DFT results

1. Ru₃CoAl₆ (P3m1), +1% axial strain in the [11̄00] direction: r2SCAN electronic density of states near the Fermi level (within about 0.2 eV) 0.488 states/eV per atom
2. BC8 elemental tin: PET-OMAD-S (machine-learned potential) (remark: without LO-TO splitting) maximum zone-center phonon frequency (no LO-TO splitting) 175 1/cm; vs experiment: Sn (beta-Sn, body-centred tetragonal, I41/amd): highest zone-centre phonon = 125.1 cm⁻¹ (300 K, Raman scattering)
3. B2 AuZn, (001) in-plane biaxial strain of -2%: PET-MAD-S 1.6 (machine-learned potential) frequency of the lowest Γ-point optical mode (negative values denote imaginary frequencies) 128.6 1/cm
4. KScTi₂O₆ (Amm2): r2SCAN calculated band-gap energy 2.8 eV
5. Sn₃SSe₅ (R3), (0001) in-plane biaxial strain of -1.5%: HSE06@PBE calculated minimum vertical band gap 1.419 eV; vs experiment: unstrained Sn3SSe5 (alloy, P-3m1): optical gap = 1.41 eV (300 K, piezoreflectance)
6. trilithium antimonide (P4/mmm): PBEsol electronic density of states near the Fermi level (within about 0.2 eV) 0.463 states/eV per atom, mean Fermi velocity ⟨vF⟩ 5.510 10⁵ m/s
7. defect chalcopyrite CdIn2Te4 (I-4): r2SCAN (remark: without LO-TO splitting) maximum zone-center phonon frequency (no LO-TO splitting) 172 1/cm; vs experiment: CdIn2Te4 (I-42m): highest zone-centre phonon = 169 cm⁻¹ (infrared reflectivity)
8. GeSSe (P3m1): rev-vdW-DF2 bulk modulus B 36 GPa
9. WHfCSi (R3m): PET-OMAD-S (machine-learned potential) (remark: doubtful: it relaxed to a cell whose proportions differ from the given one's by over 8%) C44 6.47 GPa, polycrystalline Poisson's ratio ν (Hill average) 0.438
10. CdZnGa₄O₈ (F4̄3m), +1.2% axial strain in the [110] direction: PBEsol (remark: doubtful) harmonic average of the effective mass of holes over crystal directions 1.914 m0
11. Fe4P (Pm-3m): PET-OMat-S (machine-learned potential) cell volume per atom 14 Å3/atom
12. VSn₂ (P6₄22), +3.6% axial strain along [0001] at fixed cross-section: PET-OMat-S (machine-learned potential) elastic strain energy 11.89 meV atom⁻¹, applied uniaxial stress (σ > 0 for tension) 5.159 GPa
13. Sb₂POF (P4/nmm): SevenNet-0 (machine-learned potential) E_f -0.9 eV per atom
14. ZnCu (Pmma): BLYP electronic density of states near the Fermi level (within about 0.2 eV) 0.253 states/eV per atom, mean Fermi velocity ⟨vF⟩ 12.12 10⁵ m/s
15. InGa₃As₄ (P1), ordering with Cm symmetry, 42% of pairs unlike: PBEsol cell volume per atom 24 Å3/atom
16. TiAsCl (P3m1), +3% biaxial strain parallel to (0001), zero out-of-plane strain: GW (G₀W₀@PBE) calculated band-gap energy 1.2 eV
17. WCoGe₂Si₂ (P4/mmm): r2SCAN electronic density of states near the Fermi level (within about 0.2 eV) 0.233 states/eV per atom
18. NaLaPd₁₀ (P6/mmm): LDA electronic density of states near the Fermi level (within about 0.4 eV) 0.837 states/eV per atom
19. Fe6Co2PtNi3 (Pm): EAM (force field) cell volume per atom 11 Å3/atom
20. HfZrSi₂N₄O₂ (P1): SevenNet-l3i5+D3(BJ) (machine-learned potential) frequency of the lowest Γ-point optical mode (negative values denote imaginary frequencies) 127.9 1/cm
21. Fe₇Mo (P6̄m2), at a pressure of 4 GPa: r2SCAN cell volume per atom 10 Å3/atom
22. AlIn (P4/mmm): PBE bulk modulus B 47 GPa
23. rock-salt indium mononitride, (001) in-plane biaxial strain of +2.4%: RPBE elastic strain energy 10.31 meV atom⁻¹, average in-plane stress (σxx + σyy)/2 (tensile > 0) 4.682 GPa
24. CaPbF₄ (P4/nmm): LDA calculated band-gap energy 3.9 eV
25. Au₂Ni₃Sn₂ (C2/m), +1.5% axial strain in the [001] direction: PET-OMat-S (machine-learned potential) cell volume per atom 17 Å3/atom
26. Ti2S3Se (P3m1): LDA electronic density of states near the Fermi level (within about 0.2 eV) 0.225 states/eV per atom, shear modulus (VRH average) 35.94 GPa, E_VRH 87.18 GPa, C11 153.4 GPa, C12 33.25 GPa, C13 17.10 GPa
27. GaAl₂N₃ (P3̄m1): LDA cell volume per atom 8 Å3/atom
28. VSiC₂ (P6₃mc): PET-MAD-S 1.6 (machine-learned potential) frequency of the lowest Γ-point optical mode (negative values denote imaginary frequencies) 125.2 1/cm
29. InGaAl2N4 (P3m1): LDA calculated band-gap energy 1.1 eV
30. antifluorite dirubidium sulfide (Fm3̄m): PBEsol calculated band-gap energy 1.9 eV
31. MnNi4Co5 (P3m1), -1.5% uniaxial strain along [1-100]: PET-OMat-S (machine-learned potential) elastic strain energy 1.947 meV atom⁻¹, applied uniaxial stress (σ > 0 for tension) -3.848 GPa
32. GeSi3O8 (Cmmm), +0.8% biaxial strain in the (001) plane: SevenNet-0 (machine-learned potential) elastic strain energy 1.475 meV atom⁻¹, average in-plane stress (σxx + σyy)/2 (tensile > 0) 3.440 GPa